Computed values

At the MACE-MPA-0 (machine-learned potential) level, BaSiS3 (C2/m) shows a G_VRH of 9.46 GPa, an isotropic Young's modulus in the Voigt–Reuss–Hill (VRH) scheme of 25.42 GPa, a ν (Hill average) of 0.344, a longitudinal sound velocity v_l (polycrystalline) of 3.498 km/s, a transverse wave speed c_T in a polycrystalline solid of 1.708 km/s and a Debye temperature derived from elastic moduli of 190.9 K. According to optB86b-vdW, Ga3AsSb2 (P3m1) has a calculated band gap of 0.00 eV. According to r2SCAN, chalcopyrite ZnGeAs2 has a lowest Γ-point phonon frequency excluding acoustic modes (imaginary reported as negative) of 74.74 1/cm, a mean phonon thermal conductivity κ_ph at a temperature of 300 K of 19.78 W/mK, an in-plane (⊥ c) lattice thermal conductivity at room temperature of 19.27 W/mK, a c-axis lattice thermal conductivity at room temperature of 20.80 W/mK and a Tr(κ_L)/3 at room temperature with zero isotopic mass variance of 20.42 W/mK. In experiments on it, the thermal conductivity is 0.11 W/(cm K) (300 K) and the thermal conductivity is 11 W/(m K) (300 K). At the LDA level, Sn6Si3Ge (R3m) (+1% [11-20] uniaxial strain) shows an E_strained − E_unstrained of 0.645 meV/atom and a uniaxial normal stress (compression negative) of 0.837 GPa. According to r2SCAN+rVV10, Hf2GaC (R-3m) has an average volume per atom of 16.0 Å³/atom. At the PBEsol+D3 level, In6Te3Se2S (P1) (remark: doubtful: it includes the strain energy of another functional's geometry) shows an enthalpy of mixing ΔH_mix from the Cm end members In2TeSe and In2TeS of -0.068 meV/atom. At the HLE17 level, Bi2O2Se (I4/mmm) (shear strain of +3% between the [001] and [110] directions) shows a calculated lowest direct bandgap of 1.705 eV. At the PET-MAD-S 1.6 (machine-learned potential) level, MgCdZn2Te4 (magnesium cadmium zinc telluride) (R3m) shows an average volume per atom of 31.4 Å³/atom.